Calculated properties

compound  space group  case  method  remark  result  lab value
monoclinic Ga$_2$PAs  P2$_1$/m  -  GGA-PBEsol  without LO-TO splitting  ω$_{max}$(Γ) 374 cm⁻¹  -
rhombohedral In$_3$BNSb$_3$  R3m  -  HSE  -  formation enthalpy 0.37 eV atom⁻¹  -
tetragonal Ti$_2$Pt$_2$Ni$_2$InAl  P-4m2  +1% uniaxial strain along [001]  GGA-PBEsol  without LO-TO splitting  ω$_{max}$(Γ) 331 cm⁻¹  -
cubic In$_3$Sn  Pm-3m  -  GGA-PBEsol  -  volume per atom 25.8 Å³/atom  -
SrCaNI  R-3m  -  HSE  -  calculated electronic band gap 3.11 eV  -
rock-salt indium mononitride  -  -  optB88-vdW  without LO-TO splitting  ω$_{max}$(Γ) 236 cm⁻¹  InN (F-43m): highest zone-centre phonon = 457 cm⁻¹ (film, Raman scattering)
cubic diamond (carbon)  -  +1.5% shear strain between [110] and [001]  DD-r2SCANH  -  calculated smallest valence-to-conduction band gap at the same k-point 6.916 eV  unstrained C (diamond, Fd-3m): smallest direct gap = 7.3 eV
rhombohedral CuNiSn$_4$  R-3m  -  HSE  -  volume per atom 21.1 Å³/atom  -
triclinic CuAgIn$_2$Se$_2$Te$_2$  P1  +2.25% shear strain between [010] and [100]  PBEsol+D3  -  energy relative to the unstrained structure 0.961 meV atom⁻¹; shear stress component 0.486 GPa  -
Ag2InGaSe4  I-42m  -  TASK  -  direction-averaged hole mass m$_h$ (harmonic mean) 0.299 mₑ  -
tetragonal Mg$_4$GeSe$_5$  I4/m  -  HSE  -  crystal density 4.489 g/cc; a 8.702 Å; lattice parameter c 5.518 Å; Mg-site bond length averaged over the 6 nearest neighbours 2.747 Å  -
orthorhombic TaVNb$_2$W$_2$C$_6$  Amm2  -  GGA-PBEsol  -  formation enthalpy -0.34 eV atom⁻¹  -
ZnNi2Ga  P4/mmm  -  GGA-PBEsol  -  elastic modulus C$_{13}$ 170.4 GPa; elastic modulus C$_{33}$ 177.0 GPa; elastic modulus C$_{44}$ 111.8 GPa; free-carrier plasma energy averaged over all directions 6.610 eV; unscreened plasma energy in the basal plane 6.615 eV; ω$_p$ ∥ c 6.600 eV  -
trigonal ZrTi$_3$B$_2$S$_2$  P3m1  -  SevenNet-0 (machine-learned potential)  -  elastic modulus C$_{44}$ 100.5 GPa; VRH Poisson's ratio 0.314; longitudinal wave velocity of the polycrystalline aggregate 7.334 km s⁻¹; transverse acoustic velocity v$_T$ in polycrystalline form 3.818 km s⁻¹; Debye temperature from elastic wave velocities 527.8 K  -
tetragonal TaNbSi$_2$As$_2$  P4mm  -  MS1  -  volume per atom 15.9 Å³/atom  -
tetragonal V$_2$Al  I4/mmm  -  r²SCAN  -  phonon resistivity ρ$_{ph}$ perpendicular to c at room temperature 20.56 micro-ohm cm; phonon-induced electrical resistivity in the c direction at room temperature 112.8 micro-ohm cm; electron-phonon mass enhancement parameter λ 0.429; electron mean free path at room temperature 3.993 nm  -